Calculated properties

GaTlTe₂ (No. 140) by HSE06 => calculated least direct gap 1.01 eV
Al4SiC4 (Pnma) by HSE06 => calculated least direct gap 2.07 eV, density 3.05 g/cm³, energy above competing phases 32 meV/atom [expt.: Al4SiC4 (hexagonal, P63mc): density = 3.03 g/cm³; Al4SiC4 (hexagonal wurtzite-type Al4SiC4, P63mc): smallest direct gap = 3.2 eV (phase modulated spectroscopic ellipsometry)]
ScY₇O₁₂ (No. 15) by HSE06 => calculated least direct gap 5.54 eV, calculated band gap with spin-orbit coupling 5.54 eV
GaAg₂BS₄ (No. 82) by r2SCAN0 => calculated least direct gap 4.01 eV, density 4.72 g/cm³, energy above competing phases 23 meV/atom
PdZnF₆ (No. 148) by HSE06 => calculated least direct gap 3.87 eV
CaLi₂Br₄ (No. 65) by HSE06 => calculated least direct gap 5.79 eV
ZnHfN2 (P3m1) by HSE06 => calculated least direct gap 3.69 eV, calculated band gap with spin-orbit coupling 3.31 eV, density 9.33 g/cm³, energy above competing phases -45 meV/atom
NbCuO₃ (No. 148) by HSE06 => calculated least direct gap 2.41 eV [expt.: NbCuO3 (C2/m): smallest direct gap = 2.09 eV (powder, diffuse reflectance)]
monoclinic AlGaO₃ by HSE06 => calculated least direct gap 5.22 eV, calculated band gap with spin-orbit coupling 5.15 eV, density 4.89 g/cm³, energy above competing phases 1 meV/atom [expt.: AlGaO3 (alloy, R-3c): band gap = 6.45 eV (film, XPS energy-loss onset)]
Cr₂O₇P (No. 4) by r2SCAN+U => calculated least direct gap 1.11 eV
NiBi₂O₆ (No. 149) by r2SCAN+U => calculated least direct gap 1.14 eV, calculated band gap with spin-orbit coupling 0.16 eV
SnTb₂Se₄ (No. 10) by HSE06 (remark: 4f levels left out) => calculated least direct gap 1.85 eV, calculated band gap with spin-orbit coupling 1.54 eV